Compound; Space group; System; Theory; Remark; Result; measured
orthorhombic CaGe2O5; -; vanadium substituting for Ge (6-fold site), 1-in-8 replacement; PBEsol+SOC; -; "cell spin magnetic moment 1 Bohr magnetons; highest spin moment of any atom 0.943 Bohr magnetons; largest single-atom μ_orb (magnitude) 0.030 Bohr magnetons"; -
orthorhombic yttrium nickel zinc arsenide Y2Ni4ZnAs3; C222; Cu substituting for Ni (site 2 of 3), 1-in-12 replacement; r²SCAN; -; "cell parameter a 5.631 Å; lattice constant b 5.638 Å; c lattice constant 9.844 Å; average nearest-neighbor distance at the 4-coordinate dopant site 2.435 Å; per-atom volume change ΔV/V_0 0.530 %"; -
orthorhombic titanium cobalt germanide TiCoGe; Pnma; (100) face, 12.3 Å thin film; PBEsol; -; DOS near E_F (about ±0.2 eV) 0.682 states/eV per atom; -
monoclinic Hf-Ti-Ni compound HfTiNi2; P21/m; (010) face, 4.0 Å thin film; r²SCAN; -; DOS near E_F (about ±0.2 eV) 0.953 states/eV per atom; -
rhombohedral Pt-Pd-In compound PtPd3In4; R-3m; neutral In-site vacancy (next to 5 Pd and 3 Pt), 32-atom cell, μ_i = μ_i(pure element); PET-OMAD-S (machine-learned potential); -; formation energy E_f 1.33 eV; -
monoclinic Cu2SiS3; -; -; HSEsol; -; calculated min. direct gap 2.409 eV; band gap = 2.56 eV (powder)
Rb2Cd2SSe2; C2/m; (110) surface, 12.2 Å film; AM05; doubtful: it includes the strain energy of another functional's geometry; surface energy γ 0.29 J/m2; -
monoclinic niobium molybdenum carbide Nb2Mo16C9; C2/m; close dopant pair; r²SCAN; -; "DOS near E_F (about ±0.4 eV) 0.576 states/eV per atom; energy of the pair relative to the two isolated defects 0.066 eV"; -
orthorhombic potassium palladium sulfide K2PdS2; Cmc21; (010) face, 11.5 Å thin film; HISS+SOC; -; electron affinity 2.24 eV; -
orthorhombic barium gold germanide Ba2Au3Ge; Pmm2; neutral Au-site vacancy (next to 1 Au and 2 Ge), 24-atom cell, μ_i = μ_i(pure element); HSE06; doubtful: it includes the strain energy of another functional's geometry; formation energy E_f 1.26 eV; -
tetragonal Mg-Rh-Zn compound MgRh2Zn2; P4/mbm; -; PET-OMat-S (machine-learned potential); -; mean atomic volume 15.1 Å³/atom; -
tetragonal In-Sn compound In4Sn5; I4/mmm; Pb substituting for Sn (next to 8 In and 4 Sn), 1-in-15 replacement; r²SCAN; doubtful; DOS near E_F (about ±0.4 eV) 0.446 states/eV per atom; -
tetragonal silver antimonide Ag8Sb; I4/mmm; (100) face, 4.3 Å thin film; r²SCAN; -; surface energy γ 1.00 J/m2; -
AuAg4; I4/m; (110) surface, 4.5 Å film; HSE06; -; calculated bandgap energy 0.00 eV; -
monoclinic zirconium titanium molybdenum carbide Zr3TiMoC5; Cm; -; rev-vdW-DF2; -; DOS near E_F (about ±0.4 eV) 0.257 states/eV per atom; -
In4NPAs2; P-42m; neutral N vacancy, 32-atom cell; HSE12s; -; DOS near E_F (about ±0.4 eV) 0.131 states/eV per atom; -
tetragonal Hf-Au compound Hf2Au3; P4/nmm; -; r²SCAN+D3(BJ); -; formation energy -0.61 eV atom⁻¹; -
rhombohedral Ru-Rh-Co-Al compound Ru2RhCoAl4; R3m; (11-20) face, 8.3 Å thin film; LDA; -; DOS near E_F (about ±0.2 eV) 0.841 states/eV per atom; -
tetragonal Ti-Nb-Ga compound Ti4NbGa3; I4/mcm; (100) face, 10.1 Å thin film; PBEsol; -; surface energy γ 2.29 J/m2; -
tetragonal U3Si; -; (101) face, 7.3 Å thin film; MACE-MPA-0 (machine-learned potential); -; surface energy γ 1.61 J/m2; -
BaMgY2O5; Immm; (100) surface, 7.5 Å film; TPSS; doubtful: it includes the strain energy of another functional's geometry; surface energy γ 1.14 J/m2; -
hexagonal Zr-Zn compound ZrZn3; P63/mmc; -; mBEEF; -; DOS near E_F (about ±0.4 eV) 0.386 states/eV per atom; -
monoclinic In6GaP5As2; Cm; Sb substituting for As (site 1 of 2), 1-in-6 replacement; r²SCAN+rVV10; -; ΔE_sub 0.70 eV; -
tetragonal calcium copper phosphide CaCu2P2; P4/nmm; -; r²SCAN-L; -; DOS near E_F (about ±0.4 eV) 0.313 states/eV per atom; -
orthorhombic rhodium oxide Rh2O3; Pbcn; (010) face, 10.3 Å thin film; HSE12; -; E_vac − E_VBM 6.27 eV; -
trigonal cadmium iodide CdI2; P-3m1; -; PBEsol+D3(BJ); doubtful: it includes the strain energy of another functional's geometry; formation energy -0.91 eV atom⁻¹; CdI2 (hexagonal): formation enthalpy = -203.3 kJ/mol (298 K)
rhombohedral lutetium scandium aluminum oxide Lu2ScAlO6; R3; neutral Lu-site vacancy (site 1 of 2), 40-atom supercell; DD-RSH-CAM; -; "calculated largest eigenvalue gap in the neighborhood of the Fermi level 4.500 eV; calculated energy of the lowest unoccupied state relative to the highest occupied state 1.739 eV; cell spin magnetic moment 3 Bohr magnetons; highest spin moment of any atom 0.752 Bohr magnetons"; -
tetragonal Zr-In-Ga compound Zr2InGa2; P4/mbm; Al substituting for Ga, 1-in-12 replacement; r²SCAN+SOC; doubtful: it includes the strain energy of another functional's geometry; ΔE_sub 0.34 eV; -
orthorhombic gallium vanadium oxide GaVO4; Cmcm; Sn substituting for Ga, 1-in-6 replacement; r²SCAN; -; "cell parameter a 5.636 Å; lattice constant b 8.212 Å; c lattice constant 6.106 Å; average nearest-neighbor distance at the 6-coordinate dopant site 2.094 Å; per-atom volume change ΔV/V_0 2.802 %"; -
cubic nickel arsenide Ni2As; Fm-3m; (111) face, 9.3 Å thin film; HSEsol; doubtful: it includes the strain energy of another functional's geometry; surface energy γ 0.93 J/m2; -
tetragonal Pt-Ni-Al compound Pt2Ni3Al5; P4/mmm; (101) face, 11.6 Å thin film; HISS; -; calculated bandgap energy 0.00 eV; -
monoclinic tantalum vanadium tin sulfide TaV2SnS8; P2/m; -; rev-vdW-DF2; -; net spin moment 0.19 Bohr magnetons per atom; -